Calculated properties

According to PBEsol ΔSCF, scaled to measurement, cubic Ca$_3$Ga$_2$Si$_3$O$_{12}$ (Ia$\bar{3}$d) has an estimated lowest 4f→5d absorption energy of Ce³⁺ of 2.71 eV.